formula, symmetry, system, method, remark, total magnetic moment per atom [μ_B/atom], experimental value
tetragonal Pt5Ni, "P4/mmm, No. 123", spins alternating (100) planes, DFT-r2SCAN, doubtful, 0.00, -
tetragonal MnNi, "P4/mmm, No. 123", on the lattice of MnPd, DFT-r2SCAN, -, 0.00, -
tetragonal UPd5Al2, "I4/mmm, No. 139", -, DFT-PBEsol, -, 0.27, -
hexagonal TaWMo2Co12, "P-6m2, No. 187", +2% biaxial strain in the (0001) plane, optPBE-vdW, -, 0.22, -
trigonal RaMnSeO6, "P312, No. 149", at 6 GPa, SCAN, -, 0.33, -
orthorhombic MgNiGaO4, "Imma, No. 74", +1% biaxial strain in the (100) plane, DFT-r2SCAN, -, 0.14, -
monoclinic Ti2ZrMoSe8, "P2/m, No. 10", -, mBEEF, -, 0.17, -
monoclinic Mg2Mn2S3Te, "Cm, No. 8", spins parallel, DFT-PBEsol, -, 1.25, -
trigonal PbMn2Cl6, "P-31m, No. 162", +2% uniaxial strain along [0001], vdW-DF2, -, 1.11, -
cubic CrAl, "Pm-3m, No. 221", -, PBEsol+SOC, -, 0.00, -
MgMoF6, R-3, -, DFT-PBEsol, -, 0.25, -
monoclinic C8H5NiS5, "P2_1, No. 4", at 3 GPa, DFT-PBEsol, -, 0.05, -
tetragonal FePt3Cd2, "P4/mmm, No. 123", on the lattice of FePt3Zn2, DFT (LDA), -, 0.55, -
trigonal CrSeS, "P3m1, No. 156", -, SCAN, -, 0.74, -
cubic Ni4SnSiO8, "F-43m, No. 216", spins tetrahedral, DFT-PBEsol, -, 0.00, -
full-Heusler MnCo2Si, -, -0.8% biaxial strain in the (001) plane, DFT-PBEsol, -, 1.25, "unstrained MnCo2Si (Fm-3m): saturation moment per atom = 1.235 μB (polycrystal, 4.2 K, magnetisation at 70 kOe)"